| compound | space group | system | theory | remark | result | experiment |
|---|---|---|---|---|---|---|
| AgLaRu2Ge2 (silver lanthanum ruthenium germanide) | P4mm, #99 | - | PET-OMat-S (machine-learned potential) | - | G_VRH 27.62 GPa; VRH Young's modulus 75.73 GPa; c11 169.9 GPa; c12 64.46 GPa; c13 63.16 GPa; c33 159.5 GPa | - |
| Al4AsSb3 | Amm2, #38 | pressure: 3 GPa | DD-RSH-CAM | - | calculated direct gap Eg,dir 1.129 eV | - |
| Mg4Zn2S3Se3 | P3m1 | - | HSE06+BSE | - | index of refraction n at a wavelength of 589 nm accounting for electron-hole attraction 2.401 | - |
| calcite-type cadmium carbonate | - | pressure: 4.5 GPa | PET-OMAD-S (machine-learned potential) | - | G_VRH 38.27 GPa; VRH Young's modulus 103.9 GPa; c11 221.5 GPa; c12 122.4 GPa; c13 96.64 GPa; c33 113.1 GPa | - |
| CdPO2Cl | P21/m | - | PBE0 | - | calculated E_gap 3.9 eV | - |
| CaMgSn2O6 (calcium magnesium tin oxide) | Imm2, #44 | - | hybrid DFT (HSE06) | doubtful: it includes the strain energy of another functional's geometry | alloy formation enthalpy from the Imma parent compounds CaSnO3 and MgSnO3 15.48 meV atom⁻¹ | - |
| rhombohedral tungsten disulfide | - | under biaxial strain of +4.5% in the (0001) plane, other dimensions fixed | HSE12s | - | calculated direct gap Eg,dir 1.620 eV | unstrained WS2 (3R, R3m): smallest direct gap 2.06 eV (77 K, A exciton transition energy, exciton binding not added) |
| 2H-tungsten diselenide | - | sheared by +4.5% between the [11-20] and [0001] axes | r²SCAN+D3(BJ) | - | lowest optical phonon frequency at Γ (imaginary shown as negative) 18.24 cm^-1; orientation-averaged phonon thermal conductivity at room temperature 37.97 W/(m·K); κL (⊥ c, 300 K) 55.95 W/(m·K); Tr(κL)/3 at room temperature with zero isotopic mass variance 40.91 W/(m·K) | unstrained WSe2 (P63/mmc): thermal conductivity 40 W/(m K) (in the basal plane, 295 K, time-domain thermoreflectance) |